formula  symmetry  case  functional  remark  result  experiment
orthorhombic Cu<sub>2</sub>ZnSiSe<sub>2</sub>S<sub>2</sub>  No. 42  -  r²SCAN  -  11 component of the elastic stiffness tensor in Voigt notation 128 GPa; 12 component of the elastic stiffness tensor in Voigt notation 39.8 GPa; 13 component of the elastic stiffness tensor in Voigt notation 64.4 GPa; 22 component of the elastic stiffness tensor in Voigt notation 143 GPa; 23 component of the elastic stiffness tensor in Voigt notation 63.5 GPa; 33 component of the elastic stiffness tensor in Voigt notation 108 GPa  -
rhombohedral ZnSnAsP  No. 160  at a temperature of 300 K  r²SCAN  -  median group speed of heat-carrying modes in the direction of poorest heat conduction 1.3 km/s; median phonon scattering time for heat-carrying modes in the direction of poorest heat conduction 88 ps  -
triclinic Sr<sub>2</sub>Sc<sub>2</sub>(B<sub>2</sub>O<sub>5</sub>)(BO<sub>3</sub>)<sub>2</sub>  No. 2  -  r²SCAN  -  isochoric specific heat capacity (298 K) 0.634 kJ/(kg K)  -
trigonal SrZn<sub>2</sub>Sb<sub>2</sub>  No. 164  electrons  r2SCAN+SOC  The undoped crystal's own electrons and holes change the coefficient by 10 μV/K or more up to 10¹⁹ per cm³ at 300 K, up to 10¹⁹ at 600 K and up to 10²⁰ at 900 K, and the second set's often at heavier doping and lower temperature too. Those values hang on the overlap, and on giving electrons and holes the same relaxation time. r2SCAN can close a real gap. HSE06 gives these bands a gap of 0.13 eV  peak τ-scaled power factor σS²/τ at 300 K 6.9 ×10¹⁰ W/(m K² s); peak τ-scaled power factor σS²/τ at 600 K 25 ×10¹⁰ W/(m K² s); peak τ-scaled power factor σS²/τ at 900 K 49 ×10¹⁰ W/(m K² s)  -
rhombohedral CdAlSbSe  No. 160  -  r2SCAN and r2SCAN+rVV10  signs depend on the cell's orientation  linear electro-optic coefficient r<sub>51</sub> -2.85 pm/V; linear electro-optic coefficient r<sub>22</sub> -2.74 pm/V; linear electro-optic coefficient r<sub>13</sub> -2.71 pm/V; linear electro-optic coefficient r<sub>33</sub> 1.57 pm/V  -
tetragonal BiCu<sub>3</sub>S<sub>4</sub>  No. 121  -  r²SCAN  -  root-mean-square displacement of Bi along one axis at 0 K 0.038 Å; root-mean-square displacement of Cu along one axis at 0 K 0.052 Å; root-mean-square displacement of S along one axis at 0 K 0.054 Å  -
rhombohedral Nb<sub>2</sub>W<sub>3</sub>Mo<sub>2</sub>  No. 166  -  PBEsol+SOC  -  ρ (I ∥ a) at 300 K 5.3 μΩ cm; ρ<sub>c</sub>(300 K) 6.2 μΩ cm  -
cubic CaCu<sub>3</sub>Fe<sub>2</sub>Sb<sub>2</sub>O<sub>12</sub>  No. 201  -  r2SCAN+U  -  root-mean-square displacement of Ca along one axis at 298 K 0.090 Å; root-mean-square displacement of Cu along one axis at 298 K 0.067 Å; root-mean-square displacement of Fe along one axis at 298 K 0.061 Å; root-mean-square displacement of Sb along one axis at 298 K 0.050 Å; root-mean-square displacement of O along one axis at 298 K 0.074 Å  -
beta-rhenium tetrachloride  No. 13  -  r2SCAN+rVV10  -  root-mean-square displacement of Re along one axis at 298 K 0.108 Å; root-mean-square displacement of Cl along one axis at 298 K 0.142 Å  -
primitive-mixed CuAu CZTS  -  -  r²SCAN  -  mean vibrational frequency 198 cm^-1; first-moment Debye temperature 379 K; largest phonon band gap 69 cm^-1; vibrational energy at 0 K 36.8 meV/atom; isochoric specific heat capacity (298 K) 0.414 kJ/(kg K)  Cu2ZnSnS4 (I-4): Debye temperature = 302 K (single crystal, calorimetric, heat capacity below 7 K)
Ge3SeS2  P21/m  -  r2SCAN+rVV10  -  germanium phonon band centre 126 cm^-1; selenium phonon band centre 136 cm^-1; sulfur phonon band centre 214 cm^-1  -
orthorhombic MgNi<sub>2</sub>O<sub>3</sub>  No. 71  -  r2SCAN+U and HSE06  -  highest infrared-active longitudinal optical mode frequency 640 cm^-1  -